{"formula": "ordered Sn0.25Ge0.5Si0.25O2", "sg": "#10", "xc": "DFT-PBEsol", "calculated energy gap [eV]": 1.7}
{"formula": "ordered Si0.5Ge2.5N4", "sg": "#166", "xc": "HSE06@PBE", "calculated energy gap [eV]": 3.4}
{"formula": "Sr2CuO3(001) surface", "sg": "#71", "case": "film thickness 12.7 Å", "experimental value": "bulk Sr2CuO3 (Immm): optical gap 1.5 eV (roughly, the absorption edge, at an unstated temperature)", "xc": "DFT-PBE", "calculated energy gap [eV]": 0.0}
{"formula": "PbSnS2", "case": "free-standing 2D crystal", "xc": "HSE06@PBE", "calculated energy gap [eV]": 1.6}